crystal & symmetry & system & theory & remark & result & experiment \\
\hline
C3Ta2V & Immm & +1.2% (001) biaxial strain & LDA & - & density of states within about 0.2 eV of the Fermi level 0.457 states/eV per atom & - \\
ordered Hf0.25Ti0.75Si & Pm & - & PBEsol & - & density of states within about 0.2 eV of the Fermi level 0.290 states/eV per atom & - \\
CuO4Sn2Zn & P4mm & - & PBE+D3 & - & density of states within about 0.2 eV of the Fermi level 0.218 states/eV per atom & - \\
Ti3Zn5 & P4/mmm & - & PBEsol & - & density of states within about 0.2 eV of the Fermi level 0.799 states/eV per atom; spin polarisation near the Fermi level -9.06 % & - \\
WReSe4 & P-6m2 & - & LDA & - & density of states within about 0.2 eV of the Fermi level 0.618 states/eV per atom; spin polarisation near the Fermi level 4.65 %; largest spin moment on one atom 0.204 μB & - \\
Al2C3Ti5 & R-3m & - & PBE & - & density of states within about 0.2 eV of the Fermi level 0.331 states/eV per atom & - \\
Cu6MoNb & P-6m2 & at a pressure of 2 GPa & PBEsol & - & density of states within about 0.2 eV of the Fermi level 0.877 states/eV per atom & - \\
Ni2Ta & I4/mmm & - & rSCAN & - & density of states within about 0.2 eV of the Fermi level 0.404 states/eV per atom; mean Fermi velocity 4.461 10⁵ m/s & - \\
TiPdSi4 & F222 & at 20 GPa & LDA & - & density of states within about 0.2 eV of the Fermi level 0.538 states/eV per atom & - \\
B20 chromium monosilicide & - & +2% (001) biaxial strain & PBE & - & density of states within about 0.2 eV of the Fermi level 1.119 states/eV per atom & - \\
Ba2GaO6Sb & P4/mmm & using the Ba2InSbO6 cell parameters & PBE & doubtful & density of states within about 0.2 eV of the Fermi level 0.035 states/eV per atom & - \\
AgPb2 & P6/mmm & - & PBE & - & density of states within about 0.2 eV of the Fermi level 0.516 states/eV per atom; mean Fermi velocity 8.401 10⁵ m/s & - \\
CuFPPb & P4/mmm & - & r2SCAN & - & density of states within about 0.2 eV of the Fermi level 0.193 states/eV per atom; mean Fermi velocity 10.59 10⁵ m/s; shear modulus (Hill average) 32.08 GPa; Young's modulus (Hill average) 83.02 GPa; elastic constant C11 83.57 GPa; elastic constant C12 34.68 GPa & - \\
HfS4Sn & Cmmm & - & optB88-vdW & - & density of states within about 0.2 eV of the Fermi level 0.074 states/eV per atom & - \\
Co2GeMn & Fm-3m & - & PBE & - & density of states within about 0.2 eV of the Fermi level 0.329 states/eV per atom; mean Fermi velocity 5.017 10⁵ m/s; spin polarisation near the Fermi level 96.03 %; largest spin moment on one atom 3.055 μB & ordered moment 3.25 μB (for Mn, XMCD) \\
molybdenum dioxide & P-3m1 & - & SCAN & - & density of states within about 0.2 eV of the Fermi level 0.525 states/eV per atom; mean Fermi velocity 3.364 10⁵ m/s & - \\
Mg2SbSe2 & P63/mmc & - & r2SCAN+D3(BJ) & doubtful & density of states within about 0.2 eV of the Fermi level 0.699 states/eV per atom & - \\
HfTi2V2N5 & R-3m & +0.8% uniaxial strain along [0001] & LDA & - & density of states within about 0.2 eV of the Fermi level 0.508 states/eV per atom & - \\
MoS2Se2Ta & P3m1 & - & LDA & - & density of states within about 0.2 eV of the Fermi level 0.443 states/eV per atom & - \\
RhRu & C2 & at a pressure of 8 GPa & PBEsol & - & density of states within about 0.2 eV of the Fermi level 0.908 states/eV per atom & - \\
ZrB2 & P6/mmm & on the lattice of AlB2 & PBE & - & density of states within about 0.2 eV of the Fermi level 0.091 states/eV per atom & - \\
bismuth(III) selenide & R-3m & - & PBEsol & - & density of states within about 0.2 eV of the Fermi level 0.250 states/eV per atom & - \\
α-titanium & P63/mmc & - & PBEsol+SOC & - & density of states within about 0.2 eV of the Fermi level 1.060 states/eV per atom & - \\
NdPd2Si2 & I4/mmm & +1.6% (001) biaxial strain & WC & - & density of states within about 0.2 eV of the Fermi level 3.369 states/eV per atom; spin polarisation near the Fermi level 82.27 %; largest spin moment on one atom 3.197 μB & - \\
ordered Mg0.75Cd0.25 & Pm-3m & - & PBEsol+SOC & - & density of states within about 0.2 eV of the Fermi level 0.412 states/eV per atom; mean Fermi velocity 10.27 10⁵ m/s & - \\
CsCl-type AuCd & - & +1% (110) biaxial strain & PBEsol & - & density of states within about 0.2 eV of the Fermi level 0.244 states/eV per atom; mean Fermi velocity 15.12 10⁵ m/s; energy relative to the unstrained cell 1.703 meV/atom; mean in-plane stress, positive in tension 1.636 GPa & - \\
ordered NiSi0.75Ge0.25 & Pm & uniaxial strain ∥ [100]: +1% & PBE & doubtful: the k-mesh, or the interpolation on it, may be too coarse & density of states within about 0.2 eV of the Fermi level 0.271 states/eV per atom & - \\
BiSbTl2 & P4/mmm & uniaxial strain ∥ [001]: +2% & optB88-vdW & - & density of states within about 0.2 eV of the Fermi level 0.523 states/eV per atom; mean Fermi velocity 6.415 10⁵ m/s & - \\
Na2SnGeCl6 & P4/mmm & at 8 GPa & optB88-vdW & - & density of states within about 0.2 eV of the Fermi level 0.079 states/eV per atom & - \\
GeMoSi & I4mm & +2.4% (110) biaxial strain & PBE & - & density of states within about 0.2 eV of the Fermi level 0.165 states/eV per atom; mean Fermi velocity 4.106 10⁵ m/s & - \\
Ge2PdPt & Pmn21 & - & optB88-vdW & - & density of states within about 0.2 eV of the Fermi level 0.284 states/eV per atom & - \\
Fe2P-type palladium silicide & - & uniaxial strain ∥ [1-100]: +2.4% & LAK & - & density of states within about 0.2 eV of the Fermi level 0.215 states/eV per atom; energy relative to the unstrained cell 1.807 meV/atom; uniaxial stress, positive in tension 1.850 GPa & - \\